First-principles data

Compound  Symmetry  System  Method  Result  measured
La2PtGe3  P6/mmm  (11-21) surface  DFT (r2SCAN)  surface formation energy 1.04 J m⁻²  -
Ra2IrO5  Pnma  -  r²SCAN+rVV10  G 49 GPa; elastic modulus 124 GPa  -
RuSc3C4  #71  -  DFT (r2SCAN)  crystallographic density Dx 5.12 g/cm3; decomposition energy (negative if stable) -93 meV per atom; cohesive energy of the solid 6.69 eV per atom; DOS(EF) 0.32 per eV per atom  -
SrIn2I8  I422  -  r²SCAN+rVV10  atomic volume 49.6 Å³/atom  -
Fe4O5  Cmcm  -  r²SCAN+U  highest magnetic moment on any atom 3.96 Bohr magnetons; saturation magnetic polarisation Js 0.00 T; FM stabilisation energy against the most favourable competing order -86 meV per magnetic atom  -
SnHgCuAgTe4  #82  -  r²SCAN+rVV10  atomic volume 31.4 Å³/atom  -
Cr3Al2CuS8  #160  -  DFT (r2SCAN)  crystallographic density Dx 3.59 g/cm3; decomposition energy (negative if stable) -4 meV per atom; cohesive energy of the solid 4.32 eV per atom  -
Rb2AgVSe4  Fddd  -  r²SCAN+rVV10  net spin moment 0.00 μ_B/atom  -
Zn4Rh3Ni(1 1 1) surface  #123  no spin  DFT (r2SCAN)  surface formation energy 2.04 J m⁻²  -
Sn2MnO6  #136  -  DFT (r2SCAN)  energy by which the lowest altermagnetic ordering is favored over its best non-AM competitor -6.4 meV per magnetic atom  -
V-phase Ni4Ti4Si7(3 1 2) surface  -  no spin  DFT (r2SCAN)  surface formation energy 1.92 J m⁻²  -
Ga2Ti6N(10-10) surface  #164  -  DFT (r2SCAN)  surface formation energy 1.89 J m⁻²  -
IrV6Si  #200  -  DFT (r2SCAN)  K0 230 GPa  -
double perovskite OsNiCa2O6  -  -  r²SCANh  net spin moment 0.00 μ_B/atom  saturation moment per atom = 0.048 μB (powder, 5 K, SQUID hysteresis loop to 5 T)
Ti5Sn  P21/m  -  DFT (r2SCAN)  atomic volume 17.9 Å³/atom  -
V2NbO6  #38  -  r²SCAN+U  formation energy per atom -2.71 eV per atom  -